{"compound": "B2 RuAl", "system": "-2.4% (001) biaxial strain", "measured": "unstrained RuAl (Pm-3m): volume 13.39 Å³/atom (diffraction)", "method": "PBE", "V/N [Å3/atom]": 13.2}
{"compound": "alpha-Si3N4", "system": "+1% (0001) biaxial strain", "measured": "unstrained Si3N4 (P31c): optical gap 5.6 eV (powder, diffuse reflectance edge)", "method": "r²SCAN", "calculated minimum direct band gap [eV]": 5.124}
{"compound": "BiSe", "space_group": "P6_3mc", "measured": "BiSe (P-3m1): density 7.98 g/cm³", "method": "PBE+D3(BJ)", "mass density [g/cm3]": 7.992, "mean nearest-neighbour (NN) spacing [Å]": 2.881, "unit-cell edge length a [Å]": 3.768, "cell parameter along the c axis [Å]": 9.734, "shortest Bi nearest-neighbor distance [Å]": 2.881}
{"compound": "tausonite (SrTiO3)", "system": "+2% (110) biaxial strain", "method": "PBE", "E_strain [meV atom⁻¹]": 9.823, "average in-plane stress (tensile positive) [GPa]": 6.465}
{"compound": "wurtzite H4NF", "system": "+1% (0001) biaxial strain", "measured": "unstrained H4NF (P63mc): highest zone-centre phonon 2876 cm⁻¹ (powder, Raman spectroscopy)", "method": "LDA", "remark": "without LO-TO splitting", "highest-frequency Γ mode without LO–TO splitting [cm-1]": 3047}
{"compound": "CdMgTe2", "space_group": "P3m1", "method": "PET-OMAD-S (machine-learned potential)", "heat of formation [eV/atom]": -0.60}
{"compound": "Co2PdNi2", "space_group": "R-3m", "system": "P = 5 GPa", "method": "r²SCAN", "total magnetic moment per atom [μ_B/atom]": 1.11}
{"compound": "In3GaAlP5", "space_group": "R3m", "method": "PBEsol", "heat of formation [eV/atom]": -0.29}
{"compound": "MoRu4", "space_group": "P-6m2", "system": "+2% (0001) biaxial strain", "method": "PBEsol", "V/N [Å3/atom]": 14.1}
{"compound": "CaMgAsI", "space_group": "Pmm2", "system": "+3% (001) biaxial strain", "method": "PBEsol", "E_strain [meV atom⁻¹]": 5.168, "average in-plane stress (tensile positive) [GPa]": 0.757}
{"compound": "Mn2PdZn", "space_group": "P4/mmm", "system": "+2.4% (001) biaxial strain", "method": "PET-OMat-S (machine-learned potential)", "remark": "not the ground state", "E_strain [meV atom⁻¹]": 5.399, "average in-plane stress (tensile positive) [GPa]": 2.490}
{"compound": "YScN2", "space_group": "P4/mmm", "method": "LAK", "heat of formation [eV/atom]": -1.91}
{"compound": "Pt4GeSi3", "space_group": "Pm", "system": "-1% strain applied along the [010] axis", "method": "PBE", "unit-cell edge length a [Å]": 5.735, "lattice parameter b [Å]": 3.612, "cell parameter along the c axis [Å]": 6.071, "mass density [g/cm3]": 12.37, "mean nearest-neighbour (NN) spacing [Å]": 2.448, "shortest Pt–neighbor distance in the first coordination shell [Å]": 2.422}
{"compound": "InGa3Al2N6", "space_group": "Cm", "system": "+2% biaxial strain in the (001) plane", "method": "PBEsol", "electron effective mass [m_0]": 0.19}
{"compound": "Zn2GaAl3O8", "space_group": "R-3m", "method": "PBEsol", "single-crystal elastic constant C33 [GPa]": 385.7, "single-crystal elastic constant C44 [GPa]": 83.86, "Poisson's ratio (Voigt–Reuss–Hill average)": 0.288, "longitudinal sound speed in the polycrystalline material [km s⁻¹]": 8.109, "vt (polycrystal) [km s⁻¹]": 4.424, "ΘD (elastic) [K]": 688.5}
{"compound": "Hg2SSe", "space_group": "P3m1", "system": "-3% biaxial strain in the (0001) plane, other dimensions held", "method": "PBE", "remark": "without LO-TO splitting", "highest-frequency Γ mode without LO–TO splitting [cm-1]": 250}